Simulation summary

Crystal & Space group & Case & Functional & Remark & Result & experiment \\
\hline
BiTaSe4 & Cmmm & - & DFT-r2SCAN & - & N(E) within ~0.2 eV of E$_{F}$ 0.160 states/eV per atom & - \\
Sn$_{2}$SSe & - & 2D sheet, +2.4% uniaxial strain along a shortest lattice vector & SCAN & - & strain energy 2.861 meV atom⁻¹; uniaxial stress (tension positive) 0.810 N/m & - \\
CaCNi3 & Pm-3m & - & WC & - & N(E) within ~0.2 eV of E$_{F}$ 1.021 states/eV per atom; maximum spin magnetic moment on a single atom 0.000 μB & - \\
La$_{2}$Au$_{2}$GeIn & P3m1 & - & DFT-PBE & - & atomic volume 26 A^3/atom & - \\
SnMoS4 & Cm & - & PBE+D3(BJ) & - & atomic volume 20 A^3/atom & - \\
HfZr$_{2}$NbO$_{8}$ & Pmm2 & -3% uniaxial strain along [100] & PET-MAD-S 1.6 (machine-learned potential) & - & strain energy 8.882 meV atom⁻¹; uniaxial stress (tension positive) -8.607 GPa & - \\
Ag2S & Pn-3m & - & GW (G0W0@PBE) & - & computed smallest valence-to-conduction band gap at the same k-point 2.692 eV & Ag2S (monoclinic, P21/c): band gap 1.0 eV \\
PbLaScO4 & I4mm & - & DFT-PBE & - & atomic volume 15 A^3/atom & - \\
Hf$_{3}$Zr$_{2}$TiN$_{6}$ & Cm & -0.5% uniaxial strain along [100] & MACE-MPA-0 (machine-learned potential) & - & atomic volume 12 A^3/atom & - \\
wurtzite magnesium oxide & - & - & vdW-DF & without LO-TO splitting & top zone-centre optical mode 520 cm-1 & MgO (rocksalt, Fm-3m): highest zone-centre phonon 396 cm⁻¹ (single crystal, 300 K, infrared spectroscopic ellipsometry) \\
TiSiO$_{4}$ (titanium orthosilicate) & F-43m & - & DFT-r2SCAN & - & computed energy band gap 4.6 eV & - \\
cubic Laves phase CaPd$_{2}$ & - & at 1.5 GPa & DFT-PBE & - & atomic volume 19 A^3/atom & - \\